At the HSE06 level, CdHgZn4Te6 in P3m1 shows a formation enthalpy of -0.54 eV/atom.
At the revM11 level, In3GaN2As2 in Cm (+1% biaxial strain in the (010) plane) shows a calculated band gap of 4.02 eV.
At the r2SCAN level, GeSi2 in I-4m2 shows a C33 of 154.8 GPa, a C44 of 80.13 GPa, a VRH Poisson's ratio of 0.203, an empirical Vickers hardness estimate of 9.985 GPa, a polycrystalline longitudinal sound velocity of 7.207 km/s and a polycrystalline transverse sound velocity of 4.402 km/s.
According to LDA, Li2PbGeS4 in I-42m has a calculated band gap of 2.05 eV. As measured, it has a band gap of 2.41 eV.